Calculated properties

BaNbMnSb2 (space group I-4m2) was studied in SevenNet-0 (machine-learned potential) (remark: without LO-TO splitting), where its highest zone-center phonon frequency equals 152 cm⁻¹.
Within DFT-LDA, rock-salt AgCl (space group Fm-3m) (+2% biaxial strain in the (001) plane) (remark: without LO-TO splitting) is found to have a highest zone-center phonon frequency of 164 cm⁻¹. Measurements on unstrained AgCl (Fm-3m) find a highest zone-centre phonon of 119 cm⁻¹ (25 K, far-infrared reflection).
Sc3B2N5 (space group C2/m) was studied in PET-OMAD-S (machine-learned potential) (remark: without LO-TO splitting), where its highest zone-center phonon frequency equals 937 cm⁻¹.
Within PET-OMat-S (machine-learned potential), ZrTi2PtSi4 (space group Pm) (remark: without LO-TO splitting) is found to have a highest zone-center phonon frequency of 383 cm⁻¹.
KBaTiNbO6 (space group F-43m) was studied in GGA-PBEsol (remark: without LO-TO splitting), where its highest zone-center phonon frequency equals 814 cm⁻¹.
Within GGA-PBEsol, BaPbSn2O6 (space group P4/mmm) (remark: without LO-TO splitting) is found to have a highest zone-center phonon frequency of 716 cm⁻¹.
Within WC, TaB (space group Fm-3m) (at the lattice parameters of TaC) (remark: without LO-TO splitting) is found to have a highest zone-center phonon frequency of 673 cm⁻¹.
ZrPd5 (space group F-43m) was studied in PET-OMat-S (machine-learned potential) (remark: without LO-TO splitting), where its highest zone-center phonon frequency equals 331 cm⁻¹.
Within PET-OMat-S (machine-learned potential), a two-dimensional crystal of InS (remark: without LO-TO splitting) is found to have a highest zone-center phonon frequency of 274 cm⁻¹.
4H-Au (space group P63/mmc) was studied in DFT-LDA (remark: without LO-TO splitting), where its highest zone-center phonon frequency equals 175 cm⁻¹.
hcp Cu (space group P63/mmc) was studied in GGA-PBEsol (remark: without LO-TO splitting), where its highest zone-center phonon frequency equals 264 cm⁻¹.
Within optB86b-vdW, fluorite-type CoSi2 (under +4.5% shear between [001] and [110]) (remark: without LO-TO splitting) is found to have a highest zone-center phonon frequency of 347 cm⁻¹.
NiAs-type AlP ((0001) in-plane biaxial strain of -0.5%) was studied in DFT-LDA (remark: without LO-TO splitting), where its highest zone-center phonon frequency equals 427 cm⁻¹.
Within r2SCAN meta-GGA, PbTiO2Se (space group P4/mmm) (on the lattice of PbTiO2S) (remark: without LO-TO splitting) is found to have a highest zone-center phonon frequency of 390 cm⁻¹.
beta-Si3N4 (space group P6_3/m) ((0001) in-plane biaxial strain of -1.2%) was studied in GGA-PBEsol (remark: without LO-TO splitting), where its highest zone-center phonon frequency equals 1060 cm⁻¹. As measured, unstrained Si3N4 (P63/m) has a highest zone-centre phonon of 1047 cm⁻¹ (Raman).
A sheet of TaO2 was studied in PET-OMat-S (machine-learned potential) (remark: without LO-TO splitting), where its highest zone-center phonon frequency equals 542 cm⁻¹.
antifluorite K2Se (space group Fm-3m) was studied in vdW-DF-cx (remark: without LO-TO splitting), where its highest zone-center phonon frequency equals 123 cm⁻¹.
NaLiMn4S8 (space group F-43m) was studied in MACE-MPA-0 (machine-learned potential) (remark: without LO-TO splitting), where its highest zone-center phonon frequency equals 380 cm⁻¹.
A two-dimensional crystal of AlN was studied in r2SCAN+D4 (remark: without LO-TO splitting), where its highest zone-center phonon frequency equals 888 cm⁻¹.
Within vdW-DF, rutile TiO2 (remark: without LO-TO splitting) is found to have a highest zone-center phonon frequency of 763 cm⁻¹. Experimentally, it has a highest zone-centre phonon of 826 cm⁻¹ (rutile, Raman-active B2g mode).
Within GGA-PBEsol, α-Sn (space group Fd-3m) (+1.6% uniaxial strain along [001]) (remark: without LO-TO splitting) is found to have a highest zone-center phonon frequency of 182 cm⁻¹. In experiments on Sn (alpha (diamond cubic), Fd-3m), the highest zone-centre phonon is 196.7 cm⁻¹ (film, 300 K, Raman mapping).
Within GGA-PBEsol, TaSbO5 (space group Pmc21) (remark: without LO-TO splitting) is found to have a highest zone-center phonon frequency of 977 cm⁻¹.
AgScPt3O8 (space group R3m) was studied in MACE-MPA-0+D3(BJ) (machine-learned potential) (remark: without LO-TO splitting), where its highest zone-center phonon frequency equals 586 cm⁻¹.
Sn2CO6 (space group C222) was studied in MACE-MPA-0 (machine-learned potential) (remark: doubtful: it relaxed to a cell whose proportions differ from the given one's by over 8%; without LO-TO splitting), where its highest zone-center phonon frequency equals 943 cm⁻¹.